Computed values

GW (G0W0@PBE) run on GaAlN2 in P3m1, uniaxial strain ε = -1.5% along [11-20] finished: theoretical VBM–CBM gap = 4.4 eV
DFT-PBEsol run on MnFeAl2 in P4/mmm, -1% uniaxial strain along [100] finished: net magnetic moment μ = 0.6 μ_B/atom; vs measured: unstrained MnFeAl2 (alloy, Pm-3m): saturation moment per atom = 0.4725 μB (5 K, vibrating sample magnetometry)